wurtzite InP; PW91; average volume per atom 26.4 Å3/atom [observed: InP (F-43m): volume 25.03 Å³/atom (diffraction)]
TiMo6Al (Pm-3), +3% uniaxial strain along [111], other dimensions held; GGA-PBE; density of states N(E) averaged over approximately E<sub>F</sub> ± 0.2 eV 0.746 states/eV per atom; strain energy 12.43 meV/atom; uniaxial stress (+ tensile, − compressive) 8.665 GPa
elpasolite AgCs<sub>2</sub>SbCl<sub>6</sub>; GGA-PBEsol; average volume per atom 29.5 Å3/atom [observed: volume 30.32 Å³/atom (213 K, diffraction)]
tetragonal TiSrO<sub>3</sub>, (001) biaxial strain, ε = -1.5%; rigid-ion Morse (force field) (remark: doubtful: this method may have relaxed the cell to another structure than the given one); softest optical mode frequency at q = 0 (negative if unstable) 172.6 cm^-1
SnGeBi4Te8, sheet, +0.75% uniaxial strain in its plane, at right angles to a shortest lattice vector; GGA-PBE; ionisation energy 5.02 eV
RbC8 (P6/mmm), +2% uniaxial strain along [0001]; DFT-LDA; calculated bandgap energy 0.00 eV [observed: unstrained RbC8 (phase not stated): band gap 0 eV (a metal, no gap)]
rhombohedral GeBi<sub>2</sub>Te<sub>4</sub> (R-3m), (0001) biaxial strain, ε = -3%; rVV10; average volume per atom 33.0 Å3/atom [observed: unstrained GeBi2Te4 (R-3m): volume 29.61 Å³/atom (diffraction)]
tetragonal MnNb<sub>2</sub>B<sub>2</sub> (P4/mbm); GGA-PBE; net magnetization 0.08 μB/atom
hexagonal CdCsBr<sub>3</sub>, [11-20] axis strained uniaxially by -1%; GGA-PBE (remark: without LO-TO splitting); ω<sub>max</sub>(Γ) 168 cm^-1
Au4PbBi (F-43m), -0.8% biaxial strain in the (001) plane; GGA-PBE (remark: doubtful); strain energy 0.131 meV/atom
monoclinic Ti<sub>2</sub>ThO<sub>6</sub> (C2/m), [001] axis strained uniaxially by +3%; SevenNet-l3i5 (machine-learned potential); softest optical mode frequency at q = 0 (negative if unstable) 100.0 cm^-1
tetragonal HfBa<sub>2</sub>O<sub>4</sub> (I4/mmm), at p = 12 GPa; GGA-PBE (remark: doubtful); shortest bond length from Ba to its first coordination sphere 2.554 Å
orthorhombic FeB (Pnma), [010] axis strained uniaxially by -1.2%; GGA-PBEsol; a 5.353 Å; lattice parameter b 2.906 Å; lattice parameter c 3.968 Å; ρ 7.175 g/cm^3; mean nearest-neighbor separation 1.946 Å; shortest bond length from B to its first coordination sphere 1.782 Å [observed: FeB (Pnma): a = 5.502, b = 2.948, c = 4.06 Å (300 K, diffraction, on the paper's own axes); unstrained FeB (Pnma): density 6.75 g/cm³]
monoclinic Ru<sub>3</sub>Cr<sub>3</sub>P<sub>2</sub> (Pm), (010) biaxial strain, ε = +1%; PET-MAD-S 1.6 (machine-learned potential); strain energy 3.569 meV/atom; average in-plane stress (σ<sub>xx</sub> + σ<sub>yy</sub>)/2 (tensile > 0) 4.517 GPa
HCoS2 (Cmcm); GGA-PBEsol; calculated bandgap energy 0.00 eV
hexagonal CoRu<sub>2</sub>Ir (P-6m2); DFT-LDA (remark: doubtful); net magnetization 0.25 μB/atom
linnaeite (Co<sub>3</sub>S<sub>4</sub>), [001] axis strained uniaxially by +0.8%; RPBE; density of states N(E) averaged over approximately E<sub>F</sub> ± 0.4 eV 0.736 states/eV per atom; strain energy 0.358 meV/atom; uniaxial stress (+ tensile, − compressive) 0.983 GPa
tetragonal GaYN<sub>2</sub> (P-4m2), same cell size and shape as ScGaN<sub>2</sub>; RPBE; calculated bandgap energy 0.69 eV
monoclinic PtBrCl (Cc), (010) biaxial strain, ε = +0.5%; DFT-LDA; calculated smallest valence-to-conduction band gap at the same k-point 0.774 eV
orthorhombic MoSnO<sub>5</sub> (Amm2), at p = 15 GPa; GGA-PBEsol; longest Sn–neighbour distance in the first coordination sphere 2.070 Å; ΔV/V -7.354 %
orthorhombic VW<sub>3</sub>S<sub>8</sub> (Pmm2); GFN1-xTB (tight binding); density of states N(E) averaged over approximately E<sub>F</sub> ± 0.4 eV 0.386 states/eV per atom; Voigt–Reuss–Hill shear modulus 29.17 GPa; VRH Young's modulus 74.49 GPa
beta-Co, at p = 20 GPa; GGA-PBEsol; a 3.398 Å; ρ 9.974 g/cm^3; mean nearest-neighbor separation 2.403 Å; shortest bond length from Co to its first coordination sphere 2.403 Å; longest Co–neighbour distance in the first coordination sphere 2.403 Å; ΔV/V -6.527 % [observed: Co (fcc, Fm-3m) at ambient pressure: density 8.8 g/cm³ (298 K); Co (β, fcc, Fm-3m) at ambient pressure: a = 3.55 Å]
rhombohedral Nb<sub>2</sub>LiNaO<sub>6</sub> (R3); HSE06@PBE; calculated smallest valence-to-conduction band gap at the same k-point 5.106 eV
rhombohedral FeBiO<sub>3</sub> (R3c), (0001) biaxial strain, ε = +1.5%; GGA-PBEsol (remark: not the ground state); net magnetization 0.66 μB/atom [observed: FeBiO3 (perovskite): saturation moment per atom 0.01 μB (in a saturating field, 5 K, weak ferromagnetism of canted antiferromagnet, epitaxial film, SQUID magnetometry)]